At the GFN1-xTB (tight binding) level, monoclinic Ga3AlAs3Sb (Cm) (applied [010]–[100] shear of +1.8%) shows an energy relative to the unstrained cell of 0.508 meV/atom and a shear stress of 0.369 GPa.
At the r2SCAN+rVV10 level, rhombohedral MgPbO3 (R3c) shows a volume of 11.9 Å³/atom.
At the PBE level, a nanosheet of In4AlGaS6 (in the unit cell of In4AlGaSe6) (remark: doubtful) shows an ionization potential of 6.18 eV.
At the r2SCAN level, BaCu3Mn4O12 (Im-3) shows a largest spin moment on one atom of 3.480 μB.
As measured, unstrained KI (Fm-3m) has an optical gap of 5.8 eV (lowest absorption peak). According to HSE06@PBE, rock-salt KI (uniaxial [110] strain of -1%) has a computed band gap of 4.89 eV.
At the PBEsol level, LiAlO2 (P41212) (+0.5% biaxial strain in the (001) plane) shows a hole mass (harmonic mean over directions) of 2.551 m_e, an energy relative to the unstrained cell of 0.146 meV/atom and a mean in-plane stress, positive in tension of 0.755 GPa.
According to PET-MAD-S 1.6 (machine-learned potential), rhombohedral Pb3Si7 (R3m) has a shear modulus (Hill average) of 31.77 GPa, a Young's modulus (Hill average) of 81.48 GPa, an elastic constant C11 of 105.2 GPa, an elastic constant C12 of 38.46 GPa, an elastic constant C13 of 37.79 GPa and an elastic constant C33 of 124.1 GPa.
According to rev-vdW-DF2, orthorhombic SnGeS2 (Pmn2_1) has a hole mass (harmonic mean over directions) of 0.319 m_e.
According to SevenNet-0 (machine-learned potential), Ti2InN MAX phase (uniaxial [11-20] strain of -1.5%) has an energy relative to the unstrained cell of 1.281 meV/atom and a uniaxial stress, positive in tension of -1.886 GPa.
According to PBEsol, orthorhombic Li4C2PN3 (Amm2) (uniaxial [001] strain of -1.2%) has an energy relative to the unstrained cell of 0.325 meV/atom and a uniaxial stress, positive in tension of -0.574 GPa.
According to MS2, a nanosheet of VSe2 has an ionization potential of 5.79 eV.
According to PBE, trigonal CoPtNi (P3m1) has a magnetic moment of 0.92 μB/atom.